Within PBE+D3(BJ), WNbO4 in P-6m2 (+0.5% biaxial strain in the (0001) plane) is found to have a volume of 12.0 Å3/atom.
cassiterite (SnO2) was studied in PBEsol, where its volume equals 12.1 Å3/atom. As measured, it has a volume of 11.91 Å³/atom (diffraction).
Within PBE, rutile TiO2 in P42/mnm (+2% uniaxial strain along [100]) is found to have a volume of 10.7 Å3/atom. When unstrained TiO2 (P42/mnm) is measured, the volume is 10.39 Å³/atom (diffraction).
Within PET-OMAD-S (machine-learned potential), orthorhombic Ni4B3 is found to have a volume of 8.2 Å3/atom. In experiments on it, the volume is 8.36 Å³/atom (diffraction).
high quartz (SiO2) (+1.5% biaxial strain in the (0001) plane) was studied in non-SCC DFTB (tight binding), where its volume equals 13.2 Å3/atom. When unstrained SiO2 (P6222) is measured, the volume is 13.23 Å³/atom (diffraction).
Ti2C in Fd-3m (-1.5% biaxial strain in the (001) plane) was studied in PET-OMat-S (machine-learned potential), where its volume equals 13.3 Å3/atom.
Within PBE, L12-ordered CuAu3 is found to have a volume of 16.5 Å3/atom. In experiments on it, the volume is 15.76 Å³/atom (diffraction).
Within LDA, Pb3SSe2 in P-3m1 is found to have a volume of 26.1 Å3/atom.
Within PBEsol, Sr3P4 in Fdd2 is found to have a volume of 25.1 Å3/atom. When Sr3P4 (Fdd2) is measured, the volume is 25.90 Å³/atom (diffraction).
Al2AgCo in P4/mmm (-3.6% biaxial strain in the (001) plane) was studied in PBEsol, where its volume equals 13.4 Å3/atom.
NaY2Zn8In in Pmm2 (+1.6% uniaxial strain along [001]) was studied in PBE, where its volume equals 19.6 Å3/atom.
Within PBE+U, Fe4MnMgO8 in F-43m is found to have a volume of 11.3 Å3/atom.
Co3Fe in P4/mmm (+1% biaxial strain in the (001) plane) was studied in MACE-MPA-0 (machine-learned potential) (remark: doubtful: it relaxed to a cell whose proportions differ from the given one's by over 8%), where its volume equals 11.4 Å3/atom.
Within LDA, alpha-W is found to have a volume of 15.3 Å3/atom. Measurements on it find a volume of 15.85 Å³/atom (298 K, diffraction).
TaSiC2 in P3m1 (+0.75% uniaxial strain along [0001]) was studied in PET-OMAD-S (machine-learned potential), where its volume equals 12.2 Å3/atom.
Within SevenNet-0 (machine-learned potential), VSi2 in I4/mmm is found to have a volume of 12.8 Å3/atom. Measurements on VSi2 (P6422) find a volume of 12.82 Å³/atom (diffraction).
Within PET-OMat-S (machine-learned potential), NbTaHfN3 in P3m1 is found to have a volume of 11.2 Å3/atom.
HgBr in Fm-3m was studied in rev-vdW-DF2, where its volume equals 29.1 Å3/atom. Measurements on HgBr (I4/mmm) find a volume of 30.00 Å³/atom (diffraction).
Within PBE, NbWSrCsO6 in F-43m is found to have a volume of 13.6 Å3/atom.
Within MACE-MPA-0 (machine-learned potential), NiPt8Fe7 in Cmmm is found to have a volume of 14.0 Å3/atom.
VTaH in Cm was studied in PET-OMat-S (machine-learned potential), where its volume equals 11.4 Å3/atom.
Within AM05, SnAuAg2 in Fm-3m is found to have a volume of 18.4 Å3/atom.
L12 NiFe3 in Pm-3m (+1% uniaxial strain along [001]) was studied in PBEsol, where its volume equals 10.6 Å3/atom.
Sn2S3Se in Pmc21 (-1% uniaxial strain along [010]) was studied in SevenNet-0+D3(BJ) (machine-learned potential), where its volume equals 23.1 Å3/atom.